According to rev-vdW-DF2, macedonite (lead titanate) (remark: without LO-TO splitting) has a top optical phonon of 644 cm⁻¹. Measurements on it find a highest zone-centre phonon of 626.8 cm⁻¹ (tetragonal perovskite, ceramic, 300 K, unpolarised Raman).
At the PBE+U level, Sr3NiVO7 (I4mm) shows a volume of 13 Å³ per atom.
At the AM05 level, stishovite (SiO2) (P42/mnm) shows a volume of 8 Å³ per atom. In experiments on it, the volume is 7.75 Å³/atom (diffraction).
At the DFT-PBE level, Fe2Pt3Pd3 (P-4m2) (in the unit cell of Fe2Pt3Ni3) shows a mean distance to the nearest neighbour of 2.636 Å and a mean distance from the Pd site to its 12 nearest neighbours of 2.647 Å.